r²SCAN predicts that rhombohedral BaAl2TiO6 (R32) (remark: doubtful: it includes the strain energy of another functional's geometry) has an E_form of -2.96 eV/atom. As measured, unstrained Si3N4 (P31c) has an optical gap of 5.6 eV (powder, diffuse reflectance edge). r²SCAN gives alpha-Si3N4 (P31c) (-3.6% biaxial strain parallel to (0001)) a calculated minimum direct band gap of 5.916 eV. In experiments on Sb (R-3m), the shear modulus is 19.61 GPa (polycrystal, 298 K) and the Young's modulus is 80 GPa (293 K). PBE predicts that Sb (Pm-3m) has an average band velocity magnitude at E_F of 15.84 10⁵ m/s, a Hill shear modulus of 23.00 GPa, a Hill-averaged Young's modulus of 60.78 GPa, a second-order elastic constant C11 of 140.9 GPa, a second-order elastic constant C12 of 14.46 GPa and a second-order elastic constant C44 of 9.82 GPa. As measured, BaFe2P2 (I4/mmm) has a volume of 18.35 Å³/atom (diffraction). revPBE predicts that tetragonal BaFe2P2 (I4/mmm) has an average volume per atom of 18.4 A^3/atom. Experimentally, CsPbBr3 (orthorhombic perovskite, Pnma) has a bulk modulus of 17.5 GPa (300 K, high-pressure synchrotron powder XRD). revTPSS gives cubic CsPbBr3 (Pm-3m) a bulk modulus of 20 GPa. PBEsol predicts that cubic BaSrZrSnO6 (F-43m) (+3% [001] uniaxial strain, lateral dimensions fixed) has a mean nearest-neighbour (NN) spacing of 2.240 Å, a minimum distance from Zr to its nearest neighbors of 2.069 Å and a maximum distance from Zr to its first-shell neighbors of 2.124 Å. r²SCAN predicts that tetragonal Sr3Hf2TaO9 (P4/mmm) has a calculated density of 7.684 g/cc, a mean nearest-neighbour (NN) spacing of 2.202 Å, a lattice parameter a of 4.078 Å, a unit-cell parameter c of 12.28 Å and an average Ta-site bond length (6 nearest neighbors) of 2.031 Å. PBEsol predicts that CoGe (Pnma) has an E_form of -0.28 eV/atom. WC gives tetragonal Zn2TaNb3Ge4Sb2 (I4mm) an E_form of -0.07 eV/atom. PBEsol gives YHfCu2Si4 (P4mm) an average volume per atom of 16.1 A^3/atom. PBEsol gives Mo2GaC MAX phase (P63/mmc) (+2.4% biaxial strain parallel to (0001)) an average volume per atom of 13.3 A^3/atom. PBE predicts that orthorhombic Fe7Pd (Cmmm) (under uniaxial strain of -1% in the [100] direction) has a maximum distance from Pd to its first-shell neighbors of 3.039 Å and a mean ε_trans of 0.383 %. PET-OMat-S (machine-learned potential) predicts that rock-salt ZnS (Fm-3m) has a relative energy E_rel (reference: P63mc structure) of 322.4 meV atom⁻¹. PET-OMAD-S+D3(BJ) (machine-learned potential) predicts that trigonal Mo2SSe2Te (P3m1) (at p = 4 GPa) (remark: without LO-TO splitting) has a top zone-centre optical mode of 434 cm⁻¹. PBEsol gives a sheet of ZnAl2S4 a density of states within about 0.2 eV of the Fermi energy of 0.153 states/eV per atom. MACE-MPA-0 (machine-learned potential) gives monoclinic TiTa2NbC4 (P2/m) (under uniaxial strain of -1.6% in the [010] direction) an E(ε) − E(0) of 4.448 meV atom⁻¹ and a σ_uniaxial (tensile > 0) of -8.158 GPa. When InP (zincblende, F-43m) is measured, the bulk modulus is 71.1 GPa (single crystal, 300 K, from measured elastic constants, ultrasonic wave velocities). r²SCAN gives wurtzite InP (P63mc) a bulk modulus of 68 GPa. PBEsol gives TaNb4N5 (P-6m2) (+2.4% biaxial strain in the (11-20) plane) a density of states within about 0.2 eV of the Fermi energy of 0.084 states/eV per atom, an E(ε) − E(0) of 27.71 meV atom⁻¹ and a mean biaxial stress (tension positive) of 17.18 GPa. vdW-DF-cx predicts that rhombohedral Zr3NbC4 (R-3m) (under uniaxial strain of +2.4% in the [1-100] direction) has a density of states within about 0.2 eV of the Fermi energy of 0.276 states/eV per atom. LDA predicts that IrRh2Al3 (C2/m) (remark: doubtful: the average over energy may be far from the value at the Fermi level itself, and can even change the other way) has a density of states within about 0.4 eV of the Fermi energy of 0.289 states/eV per atom. r²SCAN predicts that orthorhombic ZrTiSi2 (Pmm2) has a density of states within about 0.2 eV of the Fermi energy of 0.466 states/eV per atom and an average band velocity magnitude at E_F of 4.585 10⁵ m/s. PBE predicts that monoclinic Ni4AgCuSn2 (Pm) has an average volume per atom of 14.3 A^3/atom. rSCAN predicts that tetragonal Hf2Ge2SeS (P4mm) (remark: doubtful) has a density of states within about 0.2 eV of the Fermi energy of 0.102 states/eV per atom. Experimentally, unstrained BiSI (Pnma) has a band gap of 1.59 eV. PBEsol+D3(BJ) gives demicheleite-(I) (BiSI) (under uniaxial strain of -1.5% in the [010] direction) a calculated band-gap energy of 1.67 eV.